First-principles data

TiMoGe [P3m1] / PBEsol / bulk modulus: 156 GPa
cubic GaSb, at 0.5 GPa / PBEsol / shear modulus (Hill average): 31.38 GPa / Young's modulus (Hill average): 78.94 GPa / elastic constant C11: 83.66 GPa / elastic constant C12: 39.58 GPa / elastic constant C44: 39.77 GPa / Poisson's ratio (Hill average): 0.258 [lab value: GaSb (F-43m) at ambient pressure: C12 = 40.3 GPa (at 298 K, from ultrasonic wave velocities); GaSb (cubic, F-43m) at ambient pressure: Young's modulus = 76 GPa (298 K), C11 = 88.5 GPa (298 K); GaSb (sphalerite, F-43m) at ambient pressure: Poisson's ratio = 0.3; GaSb (zincblende, F-43m) at ambient pressure: shear modulus = 35.4 GPa (isotropic polycrystal average), C44 = 43.3 GPa (single crystal)]